Computed values

Q: What does PBEsol give for orthorhombic As2Ga2InSb (Imm2)?
A: The Θ_D (elastic) is 266.1 K.

Q: What does PBEsol give for orthorhombic GeSi7Sn2 (Imm2)?
A: The Θ_D (elastic) is 410.9 K.

Q: What does PBEsol give for cubic Al2IrLi (Fm-3m)?
A: The Θ_D (elastic) is 411.0 K.

Task: estimate the GFN1-xTB (tight binding) result for triclinic HfSe8W3 (P1).
Answer: Θ_D (elastic) 195.0 K

Q: What does PBEsol give for Cd2BeSe3 (P3m1)?
A: The Θ_D (elastic) is 214.5 K.

Task: estimate the r2SCAN result for NaScZn4As4 (P2/m).
Answer: Θ_D (elastic) 340.6 K

Task: estimate the PBE result for tetragonal AlRu2Ta (P4/mmm).
Answer: Θ_D (elastic) 436.7 K

Q: What does LDA give for rhombohedral Hg2SSe (R-3m)?
A: The Θ_D (elastic) is 196.3 K.

Q: What does SevenNet-l3i5 (machine-learned potential) give for Sn2ZrTiO6 (R3m)?
A: The Θ_D (elastic) is 330.5 K.

Q: What does PBEsol give for trigonal GaInP2 (P3m1)?
A: The Θ_D (elastic) is 346.0 K.

In the lab, unstrained Ag2O (Pn-3m) shows a Debye temperature of 90 K.
Task: estimate the PBE result for trigonal silver oxide (P-3m1) (at the lattice parameters of Ag2F).
Answer: Θ_D (elastic) 191.4 K

Task: estimate the r2SCAN result for trigonal GeSi (P3m1).
Answer: Θ_D (elastic) 473.0 K

Q: What does PBE give for rhombohedral O8SiSn3 (R-3)?
A: The Θ_D (elastic) is 592.6 K.

Task: estimate the r2SCAN+D3(BJ) result for trigonal AlAs3GaIn (P3m1).
Answer: Θ_D (elastic) 321.6 K

Q: What does PET-OMAD-S (machine-learned potential) give for monoclinic As3Ga7Sb4 (Cm)?
A: The Θ_D (elastic) is 265.5 K.

Task: estimate the vdW-DF-cx result for rhombohedral CaTe2Zn (R-3m).
Answer: Θ_D (elastic) 218.2 K

Q: What does PBE give for tetragonal Lu2N4O3Si3 (P-421m)?
A: The Θ_D (elastic) is 548.0 K.

Q: What does PBE give for Ag3In (P-6m2)?
A: The Θ_D (elastic) is 180.5 K.

Task: estimate the PBE result for Al5GaSb6 (P31m).
Answer: Θ_D (elastic) 273.7 K

Q: What does PBE give for hexagonal C2NbTa (P-6m2)?
A: The Θ_D (elastic) is 487.7 K.

Experimentally, Ti (P63/mmc) has a Debye temperature of 415 K (α, A3).
Task: estimate the PBE result for α-Ti (P63/mmc).
Answer: Θ_D (elastic) 360.7 K

Q: What does PBE give for Heusler InNi2Sc?
A: The Θ_D (elastic) is 354.7 K.

Q: What does GFN1-xTB (tight binding) give for tetragonal Si11Sn (P-4m2)?
A: The Θ_D (elastic) is 466.4 K.

When CoGe (P213) is measured, the Debye temperature is 403 K (calorimetric, T^3 term of the low-temperature heat capacity).
Task: estimate the PBE result for cubic cobalt monogermanide (Pm-3m).
Answer: Θ_D (elastic) 293.2 K

Q: What does LDA give for Si6GeSn5 (Cm)?
A: The Θ_D (elastic) is 310.0 K.

Task: estimate the PBEsol result for tetragonal Al2CuRu (P4/mmm).
Answer: Θ_D (elastic) 510.8 K

Q: What does PET-OMat-S (machine-learned potential) give for monoclinic Ge2N4Sn (Cc)?
A: The Θ_D (elastic) is 497.9 K.

Q: What does GFN1-xTB (tight binding) give for GaAl7P8 (Pm)?
A: The Θ_D (elastic) is 463.9 K.

Q: What does revPBE give for hexagonal LiZn2 (P6/mmm)?
A: The Θ_D (elastic) is 326.9 K.

Q: What does PBE give for ScGaN2 (R-3m)?
A: The Θ_D (elastic) is 610.0 K.

Task: estimate the PBEsol result for trigonal Ga3InN4 (P3m1).
Answer: Θ_D (elastic) 527.0 K

Task: estimate the PBE result for GeSi7 (I-42m) (on the lattice of SnSi7).
Answer: Θ_D (elastic) 557.1 K